Calculated properties

Task: estimate the DFT (PBEsol) result for trigonal F6 Na2 Pt1 [P-3m1].
Answer: lowest optical-branch frequency at the BZ center (negative for an imaginary mode) -111.1 cm⁻¹, ε_∞ (isotropic average) 2.496, directionally averaged long-wavelength refractive index 1.580 and optical birefringence (extraordinary minus ordinary) -0.078
As measured, F6 Na2 Pt1 (P321) has a refractive index of 1.448 (single crystal, least principal value).

Q: What does SevenNet-l3i5 (machine-learned potential) give for tetragonal Au1 Ni9 Sb2 [P4/mmm]?
A: The atomic volume is 12.8 Å3/atom.

Task: estimate the r2SCAN meta-GGA result for rhombohedral C3 Hf1 Ta2 V1 [R3m] (+2% biaxial strain in the (0001) plane).
Answer: D(E) averaged from about 0.2 eV below to about 0.2 eV above E_F 0.642 states/eV per atom, energy relative to the unstrained structure 11.42 meV per atom and mean in-plane stress σ_∥ (positive = tensile) 7.538 GPa

Task: estimate the r2SCAN meta-GGA result for NbCo2Al [Fm-3m] (on the lattice of NbIr2Al).
Answer: D(E) averaged from about 0.2 eV below to about 0.2 eV above E_F 0.283 states/eV per atom, ⟨v_F⟩ 3.784 10⁵ m/s, near-E_F spin polarization 59.23 % and maximum local spin moment 1.340 μB
Experimentally, unstrained NbCo2Al (Fm-3m) has an ordered moment of 0.67 μB (for Co).

Task: estimate the DFT-LDA result for tetragonal Ag1 C2 Rb1 [P42/mmc].
Answer: reciprocal of the direction-averaged inverse hole effective mass 1.861 mₑ

Q: What does HSE06 hybrid DFT give for orthorhombic As2 Pb1 Sb2 Sn1 Zn2 [Fmm2] (remark: doubtful: it includes the strain energy of another functional's geometry)?
A: The energy relative to the C2 ordering is 2.391 meV per atom.

Task: estimate the DFT (PBEsol) result for orthorhombic B3 Ba2 N6 Na1 Sr2 [Fmmm] (on the lattice of NaSr2Pb2B3N6).
Answer: calculated lowest direct band-gap energy E_dir 2.457 eV

Q: What does r2SCAN meta-GGA give for MgAl2Nb6C3 [Cm] (Cm order with 67% unlike pairs)?
A: The atomic volume is 14.9 Å3/atom.

Q: What does TM give for trigonal Cd2 Mg1 S6 Zn3 [P3m1] (-1% biaxial strain in the (11-20) plane)?
A: The calculated bandgap is 1.60 eV.

Q: What does r2SCAN meta-GGA give for tetragonal Al4 Co1 La2 Ru3 [P-4m2]?
A: The bulk modulus B_0 is 104 GPa.

Task: estimate the HSE06@PBE result for cubic F3 Lu1 [Pm-3m] (+1.2% uniaxial strain along [001]).
Answer: calculated lowest direct band-gap energy E_dir 9.502 eV

Q: What does EAM (force field) give for orthorhombic Ag1 Co1 Cu1 Ni1 [Pmm2]?
A: The atomic volume is 13.1 Å3/atom.

Task: estimate the BEEF-vdW result for trigonal Ga4 In2 P1 Sb5 [P3m1].
Answer: R(589 nm) 45.63 %, refractive index at 589 nm 4.607, extinction coefficient at 589 nm 1.568, refractive index at 193 nm 0.787 and extinction coefficient at 193 nm 2.044

Q: What does r2SCAN meta-GGA give for cubic Cl3 Cs1 Ga1 [Fm-3m]?
A: The reciprocal of the direction-averaged inverse hole effective mass is 0.742 mₑ, the shear modulus (VRH average) is 11.49 GPa, the E_VRH is 29.55 GPa, the energy per atom referenced to the Pm-3m structure is -61.26 meV per atom and the ν (Hill average) is 0.286.

Q: What does HSE06 hybrid DFT give for orthorhombic Cu1 Ga1 Mg2 Se4 [Aem2]?
A: The ΔH_f is -1.00 eV/atom.

Q: What does DFT-LDA give for orthorhombic Co1 Ni1 [Pmma] (at 5 GPa)?
A: The calculated bandgap is 0.00 eV.